Computed values

Task: estimate the TPSS result for rutile germanium(IV) oxide (P4_2/mnm).
Answer: theoretical lowest direct bandgap 1.274 eV
Measurements on it find a band gap of 4.68 eV (rutile, 10 K, optical absorption).

Task: estimate the r2SCAN+rVV10 result for alpha-Bi2SeO5 (Aem2) (ε_biax = +1.6% in the (001) plane).
Answer: theoretical lowest direct bandgap 3.384 eV

Task: estimate the LAK result for ordered Hf0.5Zr0.5O2 (P2_12_12).
Answer: theoretical lowest direct bandgap 5.055 eV

Q: What does optB86b-vdW give for Ge2SbAlTe5 (P3m1) (remark: doubtful: the gap is so narrow that the bands may be crossed or inverted)?
A: The theoretical lowest direct bandgap is 0.479 eV.

Q: What does GW (G0W0@PBE) give for RbBr2Cl (P4/mmm) (remark: doubtful: the step to a band edge, which was taken from another method's bands, may not hold here)?
A: The theoretical lowest direct bandgap is 3.885 eV.

Task: estimate the DFT-r2SCAN result for a two-dimensional structure of tungsten(IV) sulfide.
Answer: theoretical lowest direct bandgap 1.946 eV

Q: What does PBE+D3(BJ) give for Rb5SeCl3 (P-62m) (lattice parameters set to K5SeCl3 values)?
A: The theoretical lowest direct bandgap is 0.746 eV.

Task: estimate the GW (G0W0@PBE) result for ScGaN2 (P3m1).
Answer: theoretical lowest direct bandgap 3.194 eV

Task: estimate the PBE0@PBE result for AgAlSeS (I2_12_12_1).
Answer: theoretical lowest direct bandgap 3.437 eV

Q: What does HSE06@PBE give for stishovite (silicon(IV) oxide) (at 6 GPa)?
A: The theoretical lowest direct bandgap is 7.871 eV.
Experiment gives SiO2 (P42/mnm) at ambient pressure an optical gap of 8.75 eV (single crystal, 290 K, optical absorption threshold).

Task: estimate the SCAN result for KBiO2 (R-3m).
Answer: theoretical lowest direct bandgap 1.866 eV

Q: What does DFT-HSE06 give for ordered Hg0.5Zn0.5Se (R3m)?
A: The theoretical lowest direct bandgap is 0.661 eV.

Task: estimate the PBE0 result for ordered MoSe1.5Te0.5 (P3m1) (under biaxial strain of -3% in the (0001) plane, other dimensions fixed).
Answer: theoretical lowest direct bandgap 2.290 eV
As measured, MoSe1.5Te0.5 (alloy, P63/mmc) has an optical gap of 1.42 eV (1 layer, photoluminescence peak).

Task: estimate the r2SCAN+rVV10 result for SnSSe (C2/m) (-1% uniaxial strain along [010]).
Answer: theoretical lowest direct bandgap 1.314 eV

Q: What does WC give for Sr2PdTeO6 (I4/m)?
A: The theoretical lowest direct bandgap is 1.189 eV.

Q: What does HSE06@PBE give for zinc telluride (P6_3mc)?
A: The theoretical lowest direct bandgap is 1.927 eV.
Measurements on ZnTe (F-43m) find a band gap of 2.39 eV (2 K).

Task: estimate the RPBE result for PbSnO2 (P4mm) (+1.5% uniaxial strain along [110], other dimensions held).
Answer: theoretical lowest direct bandgap 1.910 eV

Q: What does DFT-r2SCAN give for B2NAs (P-6m2)?
A: The theoretical lowest direct bandgap is 0.679 eV.

Q: What does DFT-HSE06 give for titanium(IV) oxide (Fm-3m) (lattice parameters set to ZrO2 values)?
A: The theoretical lowest direct bandgap is 2.897 eV.
Measurements on unstrained TiO2 (anatase, I41/amd) find a smallest direct gap of 3.98 eV (experiment quoted from earlier work).

Task: estimate the GW (G0W0@PBE) result for ZB gallium monoarsenide.
Answer: theoretical lowest direct bandgap 0.574 eV
Measurements on it find a band gap of 1.37 eV (surface-barrier photoresponse).

Q: What does GFN1-xTB (tight binding) give for a sheet of W2MoS5Se (-1% uniaxial strain along a shortest lattice vector)?
A: The theoretical lowest direct bandgap is 1.769 eV.

Task: estimate the GW (G0W0@PBE) result for Mg2ZnO3 (P-3m1) (ε_biax = -2% in the (0001) plane).
Answer: theoretical lowest direct bandgap 5.832 eV

Task: estimate the DFT-HSE06 result for rock-salt indium mononitride.
Answer: theoretical lowest direct bandgap 1.790 eV
Measurements on InN (P63mc) find a band gap of 0.7 eV (approximate).

Q: What does HSEsol give for NaCdAsO4 (Pnma)?
A: The theoretical lowest direct bandgap is 3.722 eV.